Calculated properties

Crystal & Symmetry & System & measured & Method & Remark & Result \\
\hline
Cd3MgS2Te2 & R3m & - & - & DFT (r2SCAN) & - & frequency of the lowest Γ-point optical mode (negative values denote imaginary frequencies) 25.48 cm-1 \\
NaLi3Sn2O6 & P1 & - & - & hybrid DFT (HSE06) & - & calculated band-gap energy 4.02 eV \\
SnCdPb$_2$Se$_4$ & P2/m & - & - & hybrid DFT (HSE06) & - & ΔH$_f$ -0.54 eV atom⁻¹ \\
NiCoIn$_2$Sb$_2$ & R3m & +1% biaxial strain in the (10-10) plane & - & r2SCAN+rVV10 & - & cell volume per atom 19.6 Å³ per atom \\
GaNi$_2$Pd & P4/mmm & -0.8% biaxial strain in the (110) plane & - & PET-OMat-S (machine-learned potential) & - & cell volume per atom 12.6 Å³ per atom \\
LaSF & P6$_3$/mmc & - & LaSF (P4/nmm): volume 18.96 Å³/atom (diffraction) & PET-MAD-S 1.6 (machine-learned potential) & - & cell volume per atom 19.5 Å³ per atom \\
ZrMgN$_2$ & I4$_1$/amd & -2% biaxial strain in the (001) plane & - & AM05 & - & strain-induced change in total energy 13.74 meV per atom; average in-plane stress (tensile positive) -9.934 GPa \\
MnCo2Sn3 & Cmmm & +2% biaxial strain in the (100) plane, other dimensions held & - & DFT (r2SCAN) & - & average nearest-neighbour interatomic distance 2.662 Å; minimum first-shell distance around Sn 2.644 Å; maximum first-shell bond length around tin 3.203 Å \\
Mo$_5$TiGe$_2$ & P$\bar{4}$m2 & - & - & DFT-PBEsol & - & ΔH$_f$ -0.34 eV atom⁻¹ \\
AlZn$_2$BaGe & Imm2 & - & - & DFT (LDA) & - & ΔH$_f$ -0.37 eV atom⁻¹ \\
gamma-Si$_3$N$_4$ & Fd$\bar{3}$m & +3% biaxial strain in the (111) plane, other dimensions held & - & non-SCC DFTB (tight binding) & - & frequency of the lowest Γ-point optical mode (negative values denote imaginary frequencies) -410.0 cm-1 \\
Ag$_2$SrTe$_2$ & P$\bar{3}$m1 & - & - & AFQMC & - & atomization energy per atom 3.233 eV atom⁻¹ \\
Co$_2$RuV & P4/mmm & - & - & HISS & - & elastic constant C$_{13}$ 205.2 GPa; elastic constant C$_{33}$ 501.0 GPa; elastic constant C$_{44}$ 218.5 GPa; ν$_{VRH}$ 0.269; polycrystalline longitudinal sound velocity 7.306 km s⁻¹; aggregate shear-wave velocity V$_S$ 4.106 km s⁻¹ \\
PdLaCa & I4mm & - & - & WC & - & density of states N(E) averaged over approximately E$_F$ ± 0.2 eV 1.186 states/eV per atom; mean Fermi speed 2.804 10⁵ m/s \\
Cs$_2$HOCl & P2$_1$/m & - & - & r2SCAN+D3(BJ)-ATM & - & electron effective mass m* 0.41 m₀ \\
YRu2P2 & I4/mmm & +3.38% shear strain between [100] and [001] & - & DFT-PBEsol & without LO-TO splitting & maximum zone-center phonon frequency (no LO-TO splitting) 437 cm-1 \\
AlZn & I41/amd & - & - & DFT (LDA) & - & ΔH$_f$ 0.03 eV atom⁻¹ \\
AuNbZr$_2$ & P4/mmm & - & - & MACE-MPA-0 (machine-learned potential) & - & Hill shear modulus 34.25 GPa; Young's modulus (Voigt–Reuss–Hill average) 93.30 GPa; elastic constant C$_{11}$ 168.5 GPa; elastic constant C$_{12}$ 114.4 GPa; elastic constant C$_{13}$ 84.62 GPa; elastic constant C$_{33}$ 131.4 GPa \\
Ga$_3$AlGeO$_8$ & Cm & - & - & DFT-PBEsol & - & one-third of the trace of the high-frequency dielectric tensor 3.788; direction-averaged n(0) 1.946 \\
Pt$_3$Co$_3$Ru$_3$VTa$_2$ & P$\bar{1}$ & - & - & DFT (r2SCAN) & - & density of states N(E) averaged over approximately E$_F$ ± 0.4 eV 0.679 states/eV per atom; maximum zone-centre vibrational frequency of the computational cell 261.5 cm-1; formation energy referenced to the Pmmm phases of VRuCoPt and TaRuCoPt 11.10 meV per atom \\
MoHfZr & P3m1 & - & - & WC & - & cell volume per atom 19.1 Å³ per atom \\
ordered Sc$_{0.5}$Ga$_{0.5}$N & R$\bar{3}$m & +0.8% uniaxial strain along [11-20] & - & SCAN+rVV10 & - & strain-induced change in total energy 0.300 meV per atom; stress along the uniaxial loading direction (positive for tension) 1.795 GPa \\
PbAuAgO$_2$ & C2/c & - & - & DFT (r2SCAN) & - & static dielectric constant 13.6 \\
Ta4CO & C2/m & - & - & DFT (r2SCAN) & - & density 15.25 g/cm³; average nearest-neighbour interatomic distance 2.177 Å; a-axis length 11.19 Å; unit-cell parameter b 3.085 Å; lattice parameter c 5.329 Å; ∠(a, c) of the conventional cell 117.2 ° \\